First-principles data

compound; space group; case; expt.; method; volume [Å³ per atom]
Li5Mg3; Cmmm; -; -; PET-OMAD-S (machine-learned potential); 19.9
zinc blende GaAs; F-43m; uniaxial strain ∥ [110]: -0.5%; unstrained GaAs (F-43m): volume = 22.59 Å³/atom (diffraction); PBEsol; 22.7
rock-salt NaCl; Fm-3m; at 8 GPa; NaCl (Fm-3m) at ambient pressure: volume = 22.42 Å³/atom (295 K, diffraction); PBE; 18.7
D022 TaAl3; I4/mmm; -2.4% biaxial strain in the (110) plane; unstrained TaAl3 (I4/mmm): volume = 15.75 Å³/atom (293 K, diffraction); EAM (force field); 16.3